HSE06 predicts that C4H4CoN2O10V4 (P21/m) has a calculated bandgap energy of 1.60 eV.
HSE06 predicts that InLa3NiS7 (No. 173) has a calculated bandgap energy of 2.96 eV.
HSE06 predicts that Ac2Zr2O7 (Fd-3m) has a calculated bandgap energy of 5.74 eV.
HSE06 gives CaIr2Sn2 (P4/nmm) a calculated bandgap energy of 0.00 eV.
r²SCAN+rVV10 gives Cl6Cs2GaNa (No. 164) a calculated bandgap energy of 3.89 eV.
HSE06 gives Cl4KMgRb (No. 107) a calculated bandgap energy of 6.36 eV.
r2SCAN predicts that Eu3F10Rb (No. 225) has a calculated bandgap energy of 0.91 eV.
HSE06 gives HfLa3Se6 (No. 58) a calculated bandgap energy of 0.00 eV.
HSE06 predicts that Na3BiO3 (I-43m) has a calculated bandgap energy of 4.13 eV.
r²SCAN+rVV10 gives C15H14Cl2N2O2 (No. 2) a calculated bandgap energy of 3.45 eV.
r²SCAN+rVV10 gives NaBrO2·3H2O (No. 2) a calculated bandgap energy of 2.59 eV.
r2SCAN gives B4ErW (No. 55) (remark: 4f levels left out) a calculated bandgap energy of 0.28 eV.
HSE06 gives Br6HgIn2Zr (No. 146) a calculated bandgap energy of 2.50 eV.
HSE06 gives rhodium monoxide (No. 131) a calculated bandgap energy of 0.00 eV.
HSE06 gives Ba3OSi (No. 12) a calculated bandgap energy of 0.00 eV. Experimentally, Ba3OSi (orthorhombic inverse perovskite, Pnma) has a band gap of 0.62 eV (ceramic, 300 K, diffuse reflectance).
HSE06 gives Fr2O3Rh (No. 63) a calculated bandgap energy of 2.02 eV.
HSE06 predicts that LiZnAsS4 (I-4) has a calculated bandgap energy of 3.12 eV.
HSE06 gives CaP2Sn2 (No. 166) a calculated bandgap energy of 0.00 eV.
HSE06 gives C4H16Cl4CuN6 (No. 15) a calculated bandgap energy of 2.93 eV.
HSE06 predicts that NbFe3Al2 (C2/m) has a calculated bandgap energy of 0.00 eV.
HSE06 gives Ni2Pt (No. 8) a calculated bandgap energy of 0.00 eV.
HSE06 gives AsCl6CsMg (No. 149) a calculated bandgap energy of 4.53 eV.
r2SCAN predicts that BaPd3Si2 (No. 12) has a calculated bandgap energy of 0.00 eV.
r2SCAN gives Al3Ca2Pd (No. 166) a calculated bandgap energy of 0.00 eV.